Calculated properties

We ran HSE on a neutral aluminum-site vacancy (VAl) (site 5 of 8) in Al8PAs3Sb4 (space group Pm) (32-atom supercell) (remark: doubtful) and found that its calculated largest energy gap near the Fermi level is 0.508 eV, its total magnetization of the cell is 0.500 μ_B and its max. atomic spin moment ms is 0.276 μ_B.
When hafnium at the niobium position (HfNb) in niobium oxide arsenate (space group P4/n) (1 of 4 replaced) is calculated with r²SCAN, the calculated largest energy gap near the Fermi level is 3.425 eV.
We ran DD-RSH-CAM on gallium at the molybdenum position (GaMo) in wolframite-type magnesium molybdate (1 of 4 replaced) (remark: doubtful) and found that its calculated largest energy gap near the Fermi level is 1.740 eV. In the lab, MgMoO4 (C2/m) shows an optical gap of 4.97 eV (the energy at which the edge's Urbach tails converge, from 100 to 500 K, by optical absorption, on a single crystal).
We ran HSE on sodium at the silicon position (NaSi) in cubic barium disilicide (1 of 16 replaced) and found that its calculated largest energy gap near the Fermi level is 0.431 eV and its calculated highest occupied to lowest unoccupied eigenvalue gap is 0.000 eV. In the lab, undoped BaSi2 (Pnma) shows a band gap of 1.3 eV.
When tantalum at the zinc position (TaZn) in ilmenite-type zinc metagermanate (space group R-3) (12.5% Ta substitution) is calculated with HSE, the calculated largest energy gap near the Fermi level is 2.239 eV and the calculated highest occupied to lowest unoccupied eigenvalue gap is 0.000 eV.
When platinum at the nickel position (PtNi) in barium nickelate (space group P6_3mc) (1 of 6 replaced) is calculated with DD-RSH-CAM, the calculated largest energy gap near the Fermi level is 4.154 eV and the calculated highest occupied to lowest unoccupied eigenvalue gap is 4.154 eV.
We ran revPBE0 on enargite (Cu3AsS4) (remark: doubtful) and found that its calculated largest energy gap near the Fermi level is 2.010 eV. In the lab, Cu3AsS4 (Pmn21) shows a band gap of 1.24 eV.
When tin at the gallium position (SnGa) (site 2 of 2) in InGa2BP4 (space group R3m) (1 of 8 replaced) is calculated with HSE (remark: doubtful), the calculated largest energy gap near the Fermi level is 0.941 eV.
We ran HSE06+D3(BJ) on platinum at the silver position (PtAg) in silver tricyanomethanide (space group Ima2) (1 of 6 replaced) (remark: doubtful) and found that its calculated largest energy gap near the Fermi level is 1.975 eV.
When a neutral Cd-on-Mg antisite in MgCdO2 (space group Pmmn) (32-atom cell) is calculated with HSE, the calculated largest energy gap near the Fermi level is 1.923 eV and the calculated highest occupied to lowest unoccupied eigenvalue gap is 1.923 eV.
When Ge substituting for P in Rb4CdP2 (space group R-3m) (1 in 8) is calculated with GGA-PBEsol (remark: doubtful), the calculated largest energy gap near the Fermi level is 0.242 eV.
We ran r²SCAN on zirconium at the iron position (ZrFe) in rhombohedral BFO (1 of 8 replaced) and found that its calculated largest energy gap near the Fermi level is 1.744 eV and its calculated highest occupied to lowest unoccupied eigenvalue gap is 0.000 eV.
When sulfur at the oxygen position (SO) (site 4 of 4) in BaH2O7Br2 (space group C2/c) (1 of 14 replaced) is calculated with HSE, the calculated largest energy gap near the Fermi level is 4.466 eV and the calculated highest occupied to lowest unoccupied eigenvalue gap is 4.466 eV.
We ran rVV10 on Pb substituting for In in Mg2In3GaO8 (space group R-3m) (1 in 12) (remark: doubtful: the moment doesn't fit the electron count, so bands are partly filled on this k-mesh) and found that its calculated largest energy gap near the Fermi level is 1.334 eV and its calculated highest occupied to lowest unoccupied eigenvalue gap is 0.000 eV.
When thortveitite-type yttrium pyrosilicate is calculated with DD-r2SCANH, the calculated largest energy gap near the Fermi level is 8.345 eV and the calculated highest occupied to lowest unoccupied eigenvalue gap is 8.345 eV.
We ran HSE on chromium at the silicon position (CrSi) in rutile-type silicon dioxide (1 of 16 replaced) and found that its calculated largest energy gap near the Fermi level is 2.114 eV, its calculated highest occupied to lowest unoccupied eigenvalue gap is 2.114 eV, its total magnetization of the cell is 2 μ_B and its max. atomic spin moment ms is 1.766 μ_B. Experimentally, undoped SiO2 (P42/mnm) has an optical gap of 8.75 eV (single crystal, 290 K, optical absorption threshold).